Computed values

BaZn2As2 (space group P-3m1) (-2% biaxial strain in the (0001) plane) was studied in HSE, where its computed band gap equals 0.71 eV. Experimentally, unstrained BaZn2As2 (tetragonal ThCr2Si2-type (beta), I4/mmm) has a band gap of 0.23 eV (ceramic, four-probe dc conductivity).
Within DFT-LDA, VMn2 (space group I4/mmm) is found to have a computed band gap of 0.00 eV.
Within DFT-LDA, Sc2Mn3Ga (space group R-3m) (at 5 GPa) is found to have a computed band gap of 0.00 eV.
Within WC, Li2TaBiO6 (space group R3) is found to have a computed band gap of 1.66 eV.